First-principles data

Calculations on N4Sc4Ti (I4/m, no. 87) with HISS yield a calculated band gap of 0.00 eV.

With HSE06 hybrid DFT, we obtain for BiNa3S4 (I-42m, no. 121) (lattice parameters set to Ag3BiS4 values) a calculated band gap of 2.57 eV.

Calculations on AgCl4H2Rb (I222, no. 23) with MN12-SX yield a calculated band gap of 4.19 eV.

With PBEsol0, we obtain for RbCrS2 (R3m) (-1% biaxial strain in the (10-10) plane) (remark: doubtful: the step to a band edge, which was taken from another method's bands, may not hold here) a calculated band gap of 3.07 eV.

With r²SCAN+rVV10, we obtain for FeI4 (Cmmm, no. 65) (remark: doubtful: it relaxed to a cell whose proportions differ from the given one's by over 8%) a calculated band gap of 0.00 eV.

Calculations on CsRb2BiF6 (R3) (+0.5% biaxial strain in the (0001) plane) with HSEsol yield a calculated band gap of 6.18 eV.

With HSE06 hybrid DFT, we obtain for C2HfNbTa (Imm2, no. 44) (-1% (001) biaxial strain) a calculated band gap of 0.00 eV.

Calculations on F2HNa3 (Immm, no. 71) with HSE06 hybrid DFT yield a calculated band gap of 5.87 eV.

Calculations on Br3Cl3Cs2Zr (P1, no. 1) with WC yield a calculated band gap of 2.90 eV.

With HSE06 hybrid DFT, we obtain for AgCaO4Sb (I-4, no. 82) (remark: doubtful: it relaxed to a cell whose proportions differ from the given one's by over 8%) a calculated band gap of 2.96 eV.

Calculations on Cs3F2Br (P-3m1) with DFT-LDA yield a calculated band gap of 3.80 eV.

With DFT (PBEsol), we obtain for BHf4N (Cmmm, no. 65) a calculated band gap of 0.00 eV.

Calculations on RbK2AgO2 (I4/mmm) with HSE12s yield a calculated band gap of 2.76 eV.

When unstrained YInO3 (P63cm) is measured, the band gap is 3.8 eV (powder, diffuse reflectance edge). With DFT (PBEsol), we obtain for YInO3 (Pnma) (+3% biaxial strain in the (001) plane, other dimensions held) a calculated band gap of 2.41 eV.

With HSE06 hybrid DFT, we obtain for CuAuGa2S4 (I-4) a calculated band gap of 1.63 eV.

When Ag (Fm-3m) is measured, the band gap is 0 eV (a metal, no gap). Calculations on fcc metallic silver with TASK yield a calculated band gap of 0.00 eV.